PET-MAD-S 1.6 (machine-learned potential) run on cubic indium phosphide (F-43m), -1.5% biaxial strain in the (110) plane finished: volume = 25.2 Å³ per atom [experimental value: unstrained InP (F-43m): volume 25.27 Å³/atom (diffraction)]
LDA run on SnIn2Se2Te2 (R3m) finished: volume = 27.2 Å³ per atom
MACE-MPA-0 (machine-learned potential) run on MgZn4Te3Se2 (P1) finished: volume = 28.0 Å³ per atom
HISS run on Zr5Hg (P4/mmm) finished: volume = 23.1 Å³ per atom
r2SCAN+SOC run on HfMo2Si2C5 (R3m) finished: volume = 12.4 Å³ per atom
WC run on TaSi2 (tantalum disilicide) (P4/nmm) finished: volume = 15.3 Å³ per atom [experimental value: TaSi2 (P6422): volume 14.47 Å³/atom (diffraction)]
PET-OMat-S (machine-learned potential) run on Rb2WOCl5 (I4mm), -0.75% uniaxial strain along [001] finished: volume = 29.6 Å³ per atom
PET-OMat-S (machine-learned potential) run on RbBTiO4 (F-43m) finished: volume = 15.8 Å³ per atom
LDA run on A15 Mo3Ge finished: volume = 14.5 Å³ per atom
r2SCAN run on Al3Ga5P3As4Sb (Pm) finished: volume = 22.6 Å³ per atom
r2SCAN+SOC run on Cd3Sn2SeTe4 (I4mm) finished: volume = 28.8 Å³ per atom
PBEsol run on BaSnWO6 (P312) finished: volume = 15.6 Å³ per atom